First-principles data

CuHgZr4 [P4/mmm], (101) face, film thickness 6.2 Å by DFT (PBE) -> surface energy γ 1.66 J/m²
FeMoAs2 [Pmn21], (100) surface, 8.4 Å film by DFT (PBE) -> E_vac − EF 4.47 eV
B2PSb [P3m1], (11-20) face, film thickness 8.7 Å by r2SCAN meta-GGA -> E_vac − E_CBM 4.49 eV
β-cristobalite SiO2 [I-42d], (110) surface, 10.6 Å film by DFT-LDA -> ionization potential 8.37 eV [experiment: SiO2 (amorphous): ionisation energy = 9.4 eV]
W2MoN3 [P-6m2], neutral B interstitial, 24-atom cell by DFT-LDA -> largest displacement magnitude among host-lattice atoms 1.584 Å
Mg2Se3Sn [Immm], Bi substitutional on Sn, substituted fraction x = 1/5 by r2SCAN meta-GGA (remark: doubtful) -> cell spin magnetic moment 0.434 Bohr magnetons, largest local magnetic moment (spin contribution) 0.112 Bohr magnetons
Cd5Se4Te [F222] by DFT (PBE) -> volume 31.0 Å3/atom
collapsed tetragonal As2CaFe2, Co substitutional on Fe, substituted fraction x = 1/10 by DFT (PBEsol) -> energy of substitution -0.21 eV
CHf4N [Cmmm], (100) face, film thickness 11.3 Å by SevenNet-l3i5 (machine-learned potential) -> surface energy γ 1.49 J/m²
Sn4GeSeTe4 [R3m], (11-20) surface, 4.3 Å film by DFT (PBEsol) -> E_vac − E_CBM 3.87 eV
Bi4SeS5 [Pm] by r2SCAN+D4 -> volume 26.9 Å3/atom
As2BeSn [R3m] by DFT-LDA -> heat of formation -0.09 eV atom⁻¹
pseudobrookite-type MgO5Ti2 by WC (remark: doubtful: it includes the strain energy of another functional's geometry) -> heat of formation -3.14 eV atom⁻¹ [experiment: formation enthalpy = -2509 kJ/mol (298 K, NIST-JANAF thermochemical tables)]
AgCuNa6O4 [R-3] by PBEsol+U -> CBM effective mass 0.70 mₑ
B2 LiPd, (110) face, film thickness 8.3 Å by DFT (PBEsol) -> density of states N(E) averaged over approximately EF ± 0.2 eV 0.377 states/eV per atom
α-PbO2-type GeO2, (001) face, film thickness 4.8 Å by rigid-ion Morse (force field) -> surface energy γ 1.78 J/m²
S2SnZn [R3m], nanosheet, 2 ML by rev-vdW-DF2 -> average nearest-neighbor distance 2.440 Å, height difference Δz between the highest and lowest atoms 12.59 Å, average layer-to-layer distance 7.812 Å
Sr2PbHfO6 [Fm-3m] by DFT (PBEsol) -> heat of formation -2.60 eV atom⁻¹
GeNiPdSi [P2_1] by r2SCAN meta-GGA -> density of states N(E) averaged over approximately EF ± 0.2 eV 0.295 states/eV per atom
Al2NP [P3m1], (11-20) face, film thickness 6.9 Å by DFT (PBE) -> ionization potential 5.29 eV
NbSi4Ti [P2_1/m], (010) face, film thickness 7.1 Å by DFT (PBE) (remark: doubtful: it includes the strain energy of another functional's geometry) -> surface energy γ 1.47 J/m²
Sc3AlN4 [R-3m], (11-20) surface, 6.2 Å film by HSE06 hybrid DFT -> ionization potential 4.26 eV
NaCl-type AlAs, (001) face, film thickness 15.8 Å by PBE+D3(BJ) -> density of states N(E) averaged over approximately EF ± 0.2 eV 0.448 states/eV per atom
Cd4S3Se [P-43m], Sb substitutional on S, substituted fraction x = 1/12 by DFT (PBE) (remark: doubtful: the moment doesn't fit the electron count, so bands are partly filled on this k-mesh) -> calculated max. energy gap near EF 0.300 eV, calculated HOMO-LUMO gap 0.000 eV